SnGeSiO6 (P312) by rigid-ion Morse (force field) → lowest q = 0 optical phonon frequency ν_opt (minus sign if imaginary) 190.0 cm⁻¹
Ga3Al2AsSb4 (R3m), uniaxial strain ∥ [0001]: -2.4% by PBEsol → lowest q = 0 optical phonon frequency ν_opt (minus sign if imaginary) 32.05 cm⁻¹
Y2ZnSi (Amm2) by r²SCAN+SOC → V/N 22.9 Å^3/atom
Hg3SSe2 (P3m1), uniaxial strain ∥ [11-20]: -2.4% by LDA → strain energy 1.927 meV/atom, σ (uniaxial, tension positive) -0.987 GPa
K2Ag2ThS4 (C2/m), uniaxial strain ∥ [100]: -0.8% by r2SCAN → strain energy 0.357 meV/atom, σ (uniaxial, tension positive) -0.568 GPa
CaSnN2 (I-42d) by HSE06 → calculated band gap E_g 2.34 eV; vs observed: CaSnN2 (R-3m): band gap = 2.3 eV (UV-vis diffuse reflectance)
CoRh (Amm2), in the FeCo lattice by r2SCAN (remark: doubtful: it relaxed to a cell whose proportions differ from the given one's by over 8%) → total magnetic moment per atom 1.36 μ_B/atom
B2 PdAl (Pm-3m) by MEAM (force field) → V/N 13.2 Å^3/atom
Al2Ga2TiO8 (C2/m) by PBEsol (remark: doubtful) → hole effective mass (harmonic mean over directions) 3.509 m_e
B4P2AsSb (Amm2) by GLLB-SC (remark: doubtful) → CBM effective mass 0.31 m_e
Y2AsN (P4/mmm) by r2SCAN (remark: without LO-TO splitting) → highest phonon wavenumber at q = 0 (without LO–TO splitting) 287 cm⁻¹
Al2Ti4O11 (P-1) by PBEsol → calculated band gap E_g 2.41 eV
PdTl2F6 (Fm-3m), -1.5% uniaxial strain along [110] by LDA → V/N 15.4 Å^3/atom
BaNi2P2 (I4/mmm), biaxially strained by +1.2% in the (001) plane by vdW-DF3-opt1 → V/N 18.1 Å^3/atom
Ag2SOH2 (Pmn21) by PBEsol → hole effective mass (harmonic mean over directions) 0.722 m_e
Ga3BP4 (R3m), -1% uniaxial strain along [0001] by rVV10 → strain energy 1.143 meV/atom, σ (uniaxial, tension positive) -1.911 GPa